Computed values

We ran DFT (PBEsol) on ScInN2 (P4/mmm) and found that its volume is 12 Å³/atom.
When t-BaSnF4 is calculated with PBE+D3(BJ), the volume is 18 Å³/atom.
When orthorhombic ZrHf2TaNbN5 (Imm2, no. 44) is calculated with DFT (PBE), the volume is 11 Å³/atom.
We ran SevenNet-0 (machine-learned potential) on monoclinic LiScF4 (C2/m, no. 12) and found that its volume is 11 Å³/atom.
We ran DFT (r2SCAN) on monoclinic Ti2TaNbSi8 (Pm, no. 6) and found that its volume is 15 Å³/atom.
Measurements on InN (P63mc) find a volume of 15.39 Å³/atom (diffraction). We ran DFT (r2SCAN) on rock-salt InN (Fm-3m) and found that its volume is 13 Å³/atom.
We ran DFT-LDA on L12 Cu3Ag (Pm-3m, no. 221) and found that its volume is 12 Å³/atom.
We ran MACE-MPA-0 (machine-learned potential) on tetragonal Ba3GeO5 (I4/mcm, no. 140) and found that its volume is 18 Å³/atom.